Simulation summary

CaRu3SnGe (P-6m2) by r2SCAN meta-GGA => net spin moment 0.42 μ_B/atom
MnCoNiAl (F-43m, cubic) by r2SCAN meta-GGA => net spin moment 1.25 μ_B/atom [observed: MnCoNiAl (alloy, Pm-3m): saturation moment per atom = 1.17 μB (0 K, VSM at 1.5 T)]
Ru₃Ga (Fm-3m, cubic) by r2SCAN-L => net spin moment 0.45 μ_B/atom
Fe₂CrCSn (P4/mmm, tetragonal), +3% [001] uniaxial strain by r2SCAN meta-GGA => net spin moment 1.39 μ_B/atom
Y₃Co₂Ga (P4/mmm, tetragonal), -1.5% (001) biaxial strain by DFT (PBEsol) (remark: doubtful) => net spin moment 0.16 μ_B/atom
MnAg₃S₄ (I-42m, tetragonal) by WC => net spin moment 0.25 μ_B/atom
Er₂Ni₂Al (Immm, orthorhombic) by WC => net spin moment 0.97 μ_B/atom
manganese aluminum (Pm-3m, cubic), ε_biax = +2% in the (111) plane, all other strains zero by r2SCAN meta-GGA => net spin moment 1.68 μ_B/atom
BaVO₂H (P4/mmm, tetragonal) by HSE06 hybrid DFT => net spin moment 0.40 μ_B/atom
Mg₃NiO₄ (Pm-3m, cubic), uniaxial ε_[110] = +3%, ε⊥ = 0 by r2SCAN+rVV10 => net spin moment 0.00 μ_B/atom
NbMoSe₃Te (P3m1, trigonal) by rVV10 (remark: doubtful: two programs disagree under rVV10) => net spin moment 0.10 μ_B/atom
Cr2MoRh9 (P-3m1) by PBEsol+SOC => net spin moment 0.25 μ_B/atom
L12 FePd₃ (Pm-3m, cubic) by HSEsol => net spin moment 1.15 μ_B/atom [observed: saturation moment per atom = 1.09 μB (Cu3Au type, 0 K, ordered state)]
MnFeInGa (Pmmm, orthorhombic), -3% (010) biaxial strain by DFT-LDA => net spin moment 1.36 μ_B/atom
Cu3Au-type VPt₃, uniaxial ε_[001] = +3%, ε⊥ = 0 by DFT (PBEsol) => net spin moment 0.31 μ_B/atom [observed: unstrained VPt3 (Pm-3m): saturation moment per atom = 0.025 μB (4.2 K, high-field magnetization to 150 kOe)]
orthorhombic gadolinium scandium oxide by HISS => net spin moment 1.40 μ_B/atom